Benchmark for Ho2CuB4O10 (P21/c)

Volume
- calculated, r2SCAN meta-GGA: 8.98 Å³/atom
- calculated, r2SCAN+U: 8.98 Å³/atom
- experiment: 9.08 Å³/atom (diffraction)